Simulation summary

Task: estimate the TPSS result for Au3 Pt1 in No. 47.
Answer: volume 16.9 Å3/atom

Q: What does MACE-MPA-0 (machine-learned potential) give for α-Co in No. 194?
A: The volume is 10.9 Å3/atom.
As measured, Co (P63/mmc) has a volume of 11.07 Å³/atom (diffraction).

Q: What does MACE-MPA-0 (machine-learned potential) give for Ca1 Se3 Sr2 in No. 164?
A: The volume is 29.7 Å3/atom.

Task: estimate the WC result for As2 Mo1 Si2 Ta1 in No. 99.
Answer: volume 15.6 Å3/atom

Task: estimate the MACE-MPA-0 (machine-learned potential) result for Ag1 Au2 Zn1 in No. 166.
Answer: volume 17.3 Å3/atom

Task: estimate the DFT (PBEsol) result for In1 Ti3 Zn2 in No. 123.
Answer: volume 16.0 Å3/atom

Q: What does MACE-MPA-0 (machine-learned potential) give for Mg4ZnS2Te3 in Imm2?
A: The volume is 28.9 Å3/atom.

Q: What does r²SCAN+SOC give for Ti3C2Ge in P63/mmc (-1.6% biaxial strain in the (0001) plane)?
A: The volume is 12.0 Å3/atom.

Q: What does DFT (PBEsol) give for Ba2 Sc1 Sr1 in No. 47?
A: The volume is 43.4 Å3/atom.

Task: estimate the DFT (PBEsol) result for Cr1 Mg1 O6 Pb2 in No. 87.
Answer: volume 11.5 Å3/atom

Q: What does DFT-LDA give for ordered Zr0.5Ti0.5Se2 in No. 10?
A: The volume is 21.6 Å3/atom.
In the lab, Zr0.5Ti0.5Se2 (P2/m) shows a volume of 23.13 Å³/atom (diffraction).

Task: estimate the r2SCAN meta-GGA result for AuAg2In in F222.
Answer: volume 18.3 Å3/atom

Q: What does HSE06 hybrid DFT give for LaGa3 in Pmmn?
A: The volume is 21.7 Å3/atom.

Task: estimate the SevenNet-l3i5+D3(BJ) (machine-learned potential) result for HgV2O6 in Amm2.
Answer: volume 18.2 Å3/atom
Experimentally, HgV2O6 (Pbca) has a volume of 11.81 Å³/atom (diffraction).

Task: estimate the DFT-LDA result for In3GaSe2S2 in R3m.
Answer: volume 25.2 Å3/atom

Q: What does DFT (PBEsol) give for ordered CdSe0.75Te0.25 in No. 65?
A: The volume is 23.5 Å3/atom.

Task: estimate the DFT-LDA result for Ti2SSeTe2 in P3m1 (-1.2% biaxial strain in the (0001) plane).
Answer: volume 21.8 Å3/atom

Task: estimate the DFT (PBEsol) result for Ag1 In1 Y6 Zn4 in No. 139.
Answer: volume 22.7 Å3/atom

Q: What does HSE06 hybrid DFT give for Al1 Sc3 Si2 in No. 71?
A: The volume is 18.7 Å3/atom.

Task: estimate the r²SCAN+SOC result for C2 N3 Nb6 O1 in No. 8 ((001) biaxial strain, ε = -2.4%).
Answer: volume 11.4 Å3/atom

Q: What does HSE06+D3 give for Se2S in C2?
A: The volume is 29.2 Å3/atom.

Task: estimate the HSE06 hybrid DFT result for SiGe4C in P3m1 (+0.75% uniaxial strain along [1-100]).
Answer: volume 18.8 Å3/atom

Q: What does DFT-LDA give for ilmenite CdSnO3 in R-3 (+2.4% biaxial strain in the (10-10) plane)?
A: The volume is 13.0 Å3/atom.

Task: estimate the DFT (PBEsol) result for ordered Si0.5Ge0.5O2 in No. 119.
Answer: volume 9.6 Å3/atom

Task: estimate the r²SCAN+SOC result for P2 Sc1 Zr1 in No. 123.
Answer: volume 18.6 Å3/atom

Q: What does DFT-LDA give for MgCd2Cl6 in C2/m?
A: The volume is 22.6 Å3/atom.

Q: What does r²SCAN+D3(BJ) give for SnTiTe4 in P2/m?
A: The volume is 30.2 Å3/atom.

Task: estimate the optB88-vdW result for CrB-type YGe.
Answer: volume 23.2 Å3/atom

Task: estimate the MACE-MPA-0 (machine-learned potential) result for MgZrAu2Si2 in P-6m2.
Answer: volume 17.6 Å3/atom

Task: estimate the r2SCAN meta-GGA result for BeCdGe2As4 in I-4.
Answer: volume 22.4 Å3/atom

Task: estimate the DFT-LDA result for Ga2 Mn1 in No. 123.
Answer: volume 14.9 Å3/atom

Task: estimate the DFT (PBEsol) result for B6 Nb2 Ti1 in No. 166.
Answer: volume 8.9 Å3/atom